Calculations on Cs7Fe4Te8 (#160) with r2SCAN+rVV10 yield a volume of 40.9 A^3/atom. In the lab, Cs7Fe4Te8 (C2/c) shows a volume of 40.75 Å³/atom (diffraction).

Calculations on ThSn2Te4 (#122) with r2SCAN+rVV10 yield a volume of 31.9 A^3/atom.

Calculations on Na2AuSb (#63) with HSE06 yield a volume of 26.1 A^3/atom. Measurements on it find a volume of 25.62 Å³/atom (diffraction).

With r2SCAN, we obtain for BaCa2Zr2O7 (#36) a volume of 14.4 A^3/atom.